Formula; Symmetry; Case; Functional; Remark; Result; observed
monoclinic Ag3Pd2Sn; C2, no. 5; at a pressure of 2.5 GPa; r2SCAN+SOC; -; near-Fermi-level density of states (DOS, window half-width ≈ 0.2 eV) 0.320 states/eV per atom; -
tetragonal ScZrP2; P4/mmm, no. 123; -; HSE; -; "near-Fermi-level density of states (DOS, window half-width ≈ 0.2 eV) 0.259 states/eV per atom; average Fermi velocity 9.112 10⁵ m/s"; -
TiRu2Al; P4/mmm; -; optB88-vdW; -; "near-Fermi-level density of states (DOS, window half-width ≈ 0.2 eV) 0.623 states/eV per atom; average Fermi velocity 3.946 10⁵ m/s"; -
GeSe; P63/mmc; at 0.5 GPa; LDA; -; "near-Fermi-level density of states (DOS, window half-width ≈ 0.2 eV) 0.153 states/eV per atom; average Fermi velocity 6.237 10⁵ m/s"; -
orthorhombic Sr2Fe4GeP3; Amm2, no. 38; [100]–[010] shear strain: +1.5%; r²SCAN; -; "near-Fermi-level density of states (DOS, window half-width ≈ 0.2 eV) 0.534 states/eV per atom; strain-induced change in total energy 0.941 meV/atom; shearing stress (τ) 1.217 GPa"; -
tetragonal BaAg2As2; I4/mmm, no. 139; at a pressure of 2 GPa; r²SCAN; -; near-Fermi-level density of states (DOS, window half-width ≈ 0.2 eV) 0.337 states/eV per atom; -
tetragonal Ti8Re; I4/mmm, no. 139; -; r²SCAN; -; near-Fermi-level density of states (DOS, window half-width ≈ 0.2 eV) 1.777 states/eV per atom; -
Rh; Im-3m; -; r²SCAN; doubtful; "near-Fermi-level density of states (DOS, window half-width ≈ 0.2 eV) 1.501 states/eV per atom; highest spin magnetic moment among all atomic sites 0.780 μ_B"; -
trigonal CdLaAu2Zn2; P-3m1, no. 164; uniaxially strained by +1.5% along [11-20]; HSE; -; "near-Fermi-level density of states (DOS, window half-width ≈ 0.2 eV) 0.438 states/eV per atom; strain-induced change in total energy 1.416 meV/atom; uniaxial normal stress (compression negative) 1.360 GPa"; -
rhombohedral TaCr2C2; R-3m, no. 166; -; optPBE-vdW; -; near-Fermi-level density of states (DOS, window half-width ≈ 0.2 eV) 0.987 states/eV per atom; -
tetragonal Ti4PtGa; I422, no. 97; -; r²SCAN; -; near-Fermi-level density of states (DOS, window half-width ≈ 0.2 eV) 1.230 states/eV per atom; -
orthorhombic Au6InSb; Pmm2, no. 25; -; HISS+SOC; doubtful: the k-mesh, or the interpolation on it, may be too coarse; near-Fermi-level density of states (DOS, window half-width ≈ 0.2 eV) 0.240 states/eV per atom; -
Lu2RuIr; Fm-3m; on the lattice of Sc2RuIr; TASK; -; "near-Fermi-level density of states (DOS, window half-width ≈ 0.2 eV) 0.329 states/eV per atom; average Fermi velocity 10.06 10⁵ m/s"; -
tetragonal Nb3Co2Cu; P4/mmm, no. 123; -; GGA-PBEsol; -; "near-Fermi-level density of states (DOS, window half-width ≈ 0.2 eV) 0.985 states/eV per atom; arithmetic mean of the Voigt and Reuss shear moduli 54.75 GPa; Young's modulus (Voigt–Reuss–Hill average) 150.8 GPa; elastic tensor component C11 303.9 GPa; elastic tensor component C12 141.0 GPa; elastic tensor component C13 167.9 GPa"; -
TiMoTaC3; P3m1; -3% uniaxial strain along [0001], other dimensions held; r²SCAN; -; "near-Fermi-level density of states (DOS, window half-width ≈ 0.2 eV) 0.376 states/eV per atom; strain-induced change in total energy 17.16 meV/atom; uniaxial normal stress (compression negative) -17.60 GPa"; -
rhombohedral In4BP5; R3m, no. 160; with the lattice vectors of Ga4BP5; GGA-PBEsol; -; near-Fermi-level density of states (DOS, window half-width ≈ 0.2 eV) 0.072 states/eV per atom; -
monoclinic CrRu2Rh6; C2/m, no. 12; biaxially strained by +2.4% in the (001) plane; GGA-PBEsol; -; "near-Fermi-level density of states (DOS, window half-width ≈ 0.2 eV) 1.159 states/eV per atom; strain-induced change in total energy 26.86 meV/atom; average in-plane stress (tensile positive) 12.66 GPa"; -
SmB5C; P4mm; +0.5% biaxial strain in the (001) plane; SCAN+rVV10; -; "near-Fermi-level density of states (DOS, window half-width ≈ 0.2 eV) 0.598 states/eV per atom; spin polarisation near the Fermi level 80.83 %; highest spin magnetic moment among all atomic sites 5.506 μ_B; strain-induced change in total energy 0.647 meV/atom; average in-plane stress (tensile positive) 2.494 GPa"; -
tetragonal IrCu; I41/amd, no. 141; -; r2SCAN-L; -; "near-Fermi-level density of states (DOS, window half-width ≈ 0.2 eV) 0.974 states/eV per atom; average Fermi velocity 2.835 10⁵ m/s"; -
tetragonal EuCo4P3; P4/mmm, no. 123; -; r²SCAN; -; "near-Fermi-level density of states (DOS, window half-width ≈ 0.2 eV) 0.470 states/eV per atom; spin polarisation near the Fermi level 19.30 %; highest spin magnetic moment among all atomic sites 6.424 μ_B"; -
rhombohedral FeAl (iron monoaluminide); R-3m, no. 166; -; WC; not the ground state; "near-Fermi-level density of states (DOS, window half-width ≈ 0.2 eV) 0.585 states/eV per atom; average Fermi velocity 4.291 10⁵ m/s; spin polarisation near the Fermi level -41.63 %; highest spin magnetic moment among all atomic sites 2.042 μ_B"; FeAl (Pm-3m): ordered moment = 0 μB (for Fe)
Cd4AgAl3; P4/mmm; -; GGA-PBEsol; -; near-Fermi-level density of states (DOS, window half-width ≈ 0.2 eV) 0.360 states/eV per atom; -
NiRh7Pd2; C2; -; r²SCAN; -; "near-Fermi-level density of states (DOS, window half-width ≈ 0.2 eV) 1.347 states/eV per atom; spin polarisation near the Fermi level -3.57 %; highest spin magnetic moment among all atomic sites 0.963 μ_B"; -
tetragonal HfZrNi2Si4; P4mm, no. 99; at a pressure of 2 GPa; GGA-PBEsol; -; near-Fermi-level density of states (DOS, window half-width ≈ 0.2 eV) 0.603 states/eV per atom; -
orthorhombic NiFe3O6; Cmmm, no. 65; -4.5% strain along [001], no Poisson relaxation; HSE; -; "near-Fermi-level density of states (DOS, window half-width ≈ 0.2 eV) 0.097 states/eV per atom; spin polarisation near the Fermi level -66.18 %; highest spin magnetic moment among all atomic sites 4.070 μ_B; strain-induced change in total energy 24.99 meV/atom; uniaxial normal stress (compression negative) -17.77 GPa"; -
Ca3BiO6; R-3; on the lattice of Sr3BiO6; OFR2; -; near-Fermi-level density of states (DOS, window half-width ≈ 0.2 eV) 1.489 states/eV per atom; -
cubic Ir7In; Fm-3m, no. 225; -; N12-SX; doubtful; near-Fermi-level density of states (DOS, window half-width ≈ 0.2 eV) 0.657 states/eV per atom; -
orthorhombic TaCr2InB4; Pmmm, no. 47; -; optB86b-vdW; -; near-Fermi-level density of states (DOS, window half-width ≈ 0.2 eV) 0.491 states/eV per atom; -
tetragonal Cu2In2O2SSe; P4mm, no. 99; -; r2SCAN+D3(BJ); -; near-Fermi-level density of states (DOS, window half-width ≈ 0.2 eV) 0.186 states/eV per atom; -
6R-TaS2; R3m; -1.6% uniaxial strain along [1-100]; r2SCAN+D3(BJ); -; "near-Fermi-level density of states (DOS, window half-width ≈ 0.2 eV) 0.548 states/eV per atom; strain-induced change in total energy 2.983 meV/atom; uniaxial normal stress (compression negative) -3.072 GPa"; -
orthorhombic RhCu2Al4; Cmmm, no. 65; -; HSE; -; near-Fermi-level density of states (DOS, window half-width ≈ 0.2 eV) 0.199 states/eV per atom; -
BaHfP2; R-3m; -; r²SCAN; -; "near-Fermi-level density of states (DOS, window half-width ≈ 0.2 eV) 0.127 states/eV per atom; arithmetic mean of the Voigt and Reuss shear moduli 48.65 GPa; Young's modulus (Voigt–Reuss–Hill average) 120.5 GPa; elastic tensor component C11 131.1 GPa; elastic tensor component C12 36.50 GPa; elastic tensor component C13 51.27 GPa"; -